First-principles data

Task: estimate the GGA-PBE result for Li3SbS4 [P-43m].
Answer: Voigt–Reuss–Hill shear modulus 5.93 GPa, VRH Young's modulus 14.72 GPa, second-order elastic constant C11 24.24 GPa, second-order elastic constant C12 2.13 GPa and second-order elastic constant C44 3.80 GPa

Q: What does GFN1-xTB (tight binding) give for ordered Al0.6Ga0.4P0.2As0.8 [R3m]?
A: The Voigt–Reuss–Hill shear modulus is 31.02 GPa, the VRH Young's modulus is 79.95 GPa, the second-order elastic constant C11 is 111.5 GPa, the second-order elastic constant C12 is 42.54 GPa, the second-order elastic constant C13 is 35.75 GPa and the second-order elastic constant C33 is 117.2 GPa.

Task: estimate the PET-OMat-S (machine-learned potential) result for ordered IrGe0.25Si0.75 [R3].
Answer: Voigt–Reuss–Hill shear modulus 74.99 GPa, VRH Young's modulus 202.7 GPa, second-order elastic constant C11 332.4 GPa, second-order elastic constant C12 177.8 GPa, second-order elastic constant C13 174.3 GPa and second-order elastic constant C33 332.5 GPa

Q: What does optB88-vdW give for GeSSe [P3m1]?
A: The Voigt–Reuss–Hill shear modulus is 17.25 GPa, the VRH Young's modulus is 44.40 GPa, the second-order elastic constant C11 is 103.2 GPa, the second-order elastic constant C12 is 40.86 GPa, the second-order elastic constant C13 is 16.94 GPa and the second-order elastic constant C33 is 28.93 GPa.

Q: What does PET-OMAD-S (machine-learned potential) give for Al3As2Sb [P3m1]?
A: The Voigt–Reuss–Hill shear modulus is 32.63 GPa, the VRH Young's modulus is 82.97 GPa, the second-order elastic constant C11 is 107.6 GPa, the second-order elastic constant C12 is 38.31 GPa, the second-order elastic constant C13 is 32.98 GPa and the second-order elastic constant C33 is 121.4 GPa.

Task: estimate the PET-OMAD-S+D3(BJ) (machine-learned potential) result for ZrSnS4 [P2/m].
Answer: Voigt–Reuss–Hill shear modulus 25.75 GPa, VRH Young's modulus 64.34 GPa and ν_VRH 0.249

Q: What does MACE-MPA-0 (machine-learned potential) give for In2GaSb3 [C2221]?
A: The Voigt–Reuss–Hill shear modulus is 20.27 GPa, the VRH Young's modulus is 52.62 GPa, the highest Γ-point phonon frequency of the simulation cell is 194.5 cm^-1 and the ΔE relative to the I-4m2 configuration is -5.888 meV per atom.

Q: What does GFN1-xTB (tight binding) give for In2GaP2As [I-4m2]?
A: The Voigt–Reuss–Hill shear modulus is 23.81 GPa, the VRH Young's modulus is 63.76 GPa, the second-order elastic constant C11 is 106.7 GPa, the second-order elastic constant C12 is 36.22 GPa, the second-order elastic constant C13 is 54.72 GPa and the second-order elastic constant C33 is 90.43 GPa.

Q: What does PET-MAD-S 1.6 (machine-learned potential) give for Cu3PAs [Pmm2]?
A: The Voigt–Reuss–Hill shear modulus is 27.72 GPa and the VRH Young's modulus is 75.98 GPa.

Q: What does GGA-PBE give for BaCaSn2O6 [P4/mmm]?
A: The Voigt–Reuss–Hill shear modulus is 81.03 GPa, the VRH Young's modulus is 203.8 GPa, the second-order elastic constant C11 is 261.8 GPa, the second-order elastic constant C12 is 83.83 GPa and the second-order elastic constant C13 is 75.13 GPa.

Q: What does MACE-MPA-0 (machine-learned potential) give for gallium orthovanadate [Cmmm]?
A: The Voigt–Reuss–Hill shear modulus is 82.10 GPa, the VRH Young's modulus is 212.8 GPa, the ν_VRH is 0.296, the polycrystalline longitudinal sound velocity is 7.561 km/s, the shear sound speed (polycrystalline) is 4.071 km/s and the Θ_D (elastic) is 621.6 K.

Task: estimate the GFN1-xTB (tight binding) result for zinc blende Sn0.5Ge0.5.
Answer: Voigt–Reuss–Hill shear modulus 22.66 GPa, VRH Young's modulus 60.91 GPa, second-order elastic constant C11 86.39 GPa, second-order elastic constant C12 54.31 GPa and second-order elastic constant C44 28.57 GPa

Q: What does GGA-PBE give for B1 indium mononitride?
A: The Voigt–Reuss–Hill shear modulus is 94.33 GPa, the VRH Young's modulus is 234.0 GPa, the second-order elastic constant C11 is 247.4 GPa, the second-order elastic constant C12 is 101.5 GPa, the second-order elastic constant C44 is 112.0 GPa and the ν_VRH is 0.240.

Q: What does PET-OMat-S (machine-learned potential) give for RuCoNiSi6 [P3m1]?
A: The Voigt–Reuss–Hill shear modulus is 39.41 GPa, the VRH Young's modulus is 108.8 GPa, the second-order elastic constant C11 is 194.1 GPa, the second-order elastic constant C12 is 117.9 GPa, the second-order elastic constant C13 is 131.3 GPa and the second-order elastic constant C33 is 220.8 GPa.

Task: estimate the MACE-MPA-0 (machine-learned potential) result for Mg3Y2As4 [P-43m].
Answer: Voigt–Reuss–Hill shear modulus 12.91 GPa, VRH Young's modulus 35.73 GPa, second-order elastic constant C11 78.06 GPa, second-order elastic constant C12 38.15 GPa, second-order elastic constant C44 9.57 GPa and ν_VRH 0.384

Q: What does PET-OMat-S (machine-learned potential) give for InAl2Sb2As [Imm2]?
A: The Voigt–Reuss–Hill shear modulus is 26.87 GPa and the VRH Young's modulus is 68.24 GPa.

Q: What does PET-OMat-S (machine-learned potential) give for Ba2LaNi3O7 [Pmmm]?
A: The Voigt–Reuss–Hill shear modulus is 54.42 GPa and the VRH Young's modulus is 140.1 GPa.

Q: What does SevenNet-l3i5 (machine-learned potential) give for HfTaNbN3 [I4mm] (remark: doubtful: it relaxed to a cell whose proportions differ from the given one's by over 8%)?
A: The Voigt–Reuss–Hill shear modulus is 100.3 GPa, the VRH Young's modulus is 258.7 GPa, the second-order elastic constant C11 is 425.6 GPa, the second-order elastic constant C12 is 237.5 GPa, the second-order elastic constant C13 is 120.4 GPa and the second-order elastic constant C33 is 211.6 GPa.

Q: What does PET-MAD-S 1.6 (machine-learned potential) give for LiAlPtSn [F-43m]?
A: The Voigt–Reuss–Hill shear modulus is 12.03 GPa, the VRH Young's modulus is 34.69 GPa, the second-order elastic constant C11 is 101.4 GPa, the second-order elastic constant C12 is 98.02 GPa, the second-order elastic constant C44 is 32.36 GPa and the ν_VRH is 0.442.

Task: estimate the PET-OMat-S (machine-learned potential) result for Fe2Co2PdNi3 [Pmm2].
Answer: Voigt–Reuss–Hill shear modulus 85.89 GPa, VRH Young's modulus 203.6 GPa, ν_VRH 0.185, polycrystalline longitudinal sound velocity 4.928 km/s, shear sound speed (polycrystalline) 3.063 km/s and Θ_D (elastic) 443.9 K

Task: estimate the MACE-MPA-0 (machine-learned potential) result for ordered In0.4Ga0.6P [R3m].
Answer: Voigt–Reuss–Hill shear modulus 35.26 GPa, VRH Young's modulus 91.01 GPa, second-order elastic constant C11 122.8 GPa, second-order elastic constant C12 47.67 GPa, second-order elastic constant C13 43.53 GPa and second-order elastic constant C33 137.3 GPa

Task: estimate the LDA result for stannous sulfide [Fm-3m] (on the lattice of PbS).
Answer: Voigt–Reuss–Hill shear modulus 34.01 GPa, VRH Young's modulus 83.32 GPa, second-order elastic constant C11 127.6 GPa, second-order elastic constant C12 12.01 GPa and second-order elastic constant C44 23.49 GPa
Measurements on SnS (Pnma) find a shear modulus of 23.1 GPa (at room temperature, from the speeds of sound, on a sintered polycrystal). Measurements on unstrained SnS (Pnma) find a Young's modulus of 39.6 GPa (ultrasonic pulse echo).

Q: What does PET-OMAD-S (machine-learned potential) give for InGaSb2N4 [R3m]?
A: The Voigt–Reuss–Hill shear modulus is 11.12 GPa, the VRH Young's modulus is 32.06 GPa, the second-order elastic constant C11 is 127.8 GPa, the second-order elastic constant C12 is 126.1 GPa, the second-order elastic constant C13 is 93.95 GPa and the second-order elastic constant C33 is 81.91 GPa.

Q: What does SevenNet-l3i5 (machine-learned potential) give for ordered In0.8Al0.2N [R-3m]?
A: The Voigt–Reuss–Hill shear modulus is 83.54 GPa, the VRH Young's modulus is 217.3 GPa, the second-order elastic constant C11 is 292.4 GPa, the second-order elastic constant C12 is 135.8 GPa, the second-order elastic constant C13 is 110.2 GPa and the second-order elastic constant C33 is 335.8 GPa.